Simulation summary

With HSE, we obtain for OsCuCl6 (C2/m, #12) a computed energy band gap of 1.76 eV.
Calculations on Cs2Hg2UBr6 (C2/m) with HSE yield a computed energy band gap of 2.54 eV.
With HSE, we obtain for NpTm3Rb3S8 (R-3m, #166) (remark: 4f levels left out) a computed energy band gap of 2.85 eV.
Calculations on NpHgCsS3 (Cmcm, #63) with HSE yield a computed energy band gap of 1.47 eV.
With r2SCAN+rVV10, we obtain for IrNaRb2Br6 (P-3m1, #164) a computed energy band gap of 1.96 eV.
Calculations on Tl2CsHCl4 (Fmm2, #42) with HSE yield a computed energy band gap of 2.80 eV.
Calculations on FeMoP (P-62m, #189) with r²SCAN yield a computed energy band gap of 0.00 eV.
With HSE, we obtain for OsRb2Br4F2 (C2/m, #12) a computed energy band gap of 2.17 eV.
With HSE, we obtain for HfTe3 (Cmcm, #63) a computed energy band gap of 0.00 eV.
With HSE, we obtain for Sr2Ag2BiP (P3m1) a computed energy band gap of 0.00 eV.
With r²SCAN, we obtain for ZnMg3N (Pm-3m, #221) a computed energy band gap of 0.00 eV.
With HSE, we obtain for Sn3Ba9N2 (P-3m1, #164) a computed energy band gap of 0.00 eV.
With HSE, we obtain for pyrochlore SnPbO3 a computed energy band gap of 0.00 eV. In experiments on SnPbO3 (Fd-3m), the band gap is 2.8 eV (powder, UV-vis diffuse reflectance).
With HSE, we obtain for Rb2V3Cl8 (C2/m) a computed energy band gap of 4.12 eV.
Calculations on V5Pt (C2/m) with r²SCAN yield a computed energy band gap of 0.00 eV.
Calculations on IrGdGe (Pnma, #62) with r²SCAN yield a computed energy band gap of 0.00 eV.
Calculations on HgRb4F7 (C2/m, #12) with HSE yield a computed energy band gap of 1.76 eV.
With r²SCAN, we obtain for Zn2Pt2La (P4/mmm, #123) a computed energy band gap of 0.00 eV.
With r²SCAN, we obtain for Sn4Au4Zr3 (I-42m, #121) a computed energy band gap of 0.50 eV.
With r2SCAN+rVV10, we obtain for Cs2AsBrCl6 (Fm-3m, #225) a computed energy band gap of 0.23 eV.
With HSE, we obtain for V3TiLi3O8 (C2/m, #12) a computed energy band gap of 2.25 eV.
With HSE, we obtain for PmLiTe2 (R-3m, #166) (remark: 4f levels left out) a computed energy band gap of 1.34 eV.
With HSE, we obtain for Mn2NiTl2O6 (R-3, #148) a computed energy band gap of 1.59 eV.
Calculations on AcSm2K3Te6 (C2/m, #12) with r2SCAN+rVV10 (remark: 4f levels left out) yield a computed energy band gap of 1.74 eV.
Calculations on KIBr (I4/mmm, #139) with HSE yield a computed energy band gap of 2.61 eV.
Calculations on Mn3O5F (P-1, #2) with r2SCAN+U yield a computed energy band gap of 0.00 eV.
Calculations on RhHgCsCl6 (P312, #149) with HSE yield a computed energy band gap of 3.63 eV.
Calculations on Sn3Bi2Te6 (R3m, #160) with HSE yield a computed energy band gap of 0.00 eV.
Calculations on chervetite (V2Pb2O7) with HSE yield a computed energy band gap of 4.07 eV.
Calculations on Cu3Ni4ZrO12 (Im-3) with HSE yield a computed energy band gap of 0.00 eV.
Calculations on Sm2NdK3Se6 (C2/m, #12) with HSE (remark: 4f levels left out) yield a computed energy band gap of 2.64 eV.
Calculations on Cs3P7 (P41, #76) with HSE yield a computed energy band gap of 3.08 eV.